Simulation summary

At the HSE06@PBE level, CdZnSeTe in R3m (+1.5% uniaxial strain along [1-100], other dimensions held) shows a calculated minimum vertical band gap of 1.454 eV. At the hybrid DFT (HSE06) level, a 2D sheet of tungsten(IV) sulfide (WS$_2$) (+1% biaxial strain in its plane) shows a calculated minimum vertical band gap of 2.264 eV. At the DFT (PBEsol) level, cubic zirconium(IV) oxide (at 9 GPa) shows a calculated minimum vertical band gap of 3.867 eV. Experimentally, ZrO2 (monoclinic, P21/c) at ambient pressure has a smallest direct gap of 5.3 eV (electron energy loss spectroscopy). At the DFT (PBEsol) level, wurtzite gallium monophosphide in P6$_3$mc (-2.4% uniaxial strain along [0001]) shows a calculated minimum vertical band gap of 1.047 eV. In experiments on GaP (P63mc), the band gap is 2.19 eV (nanostructure, film, 10 K, photoluminescence excitation).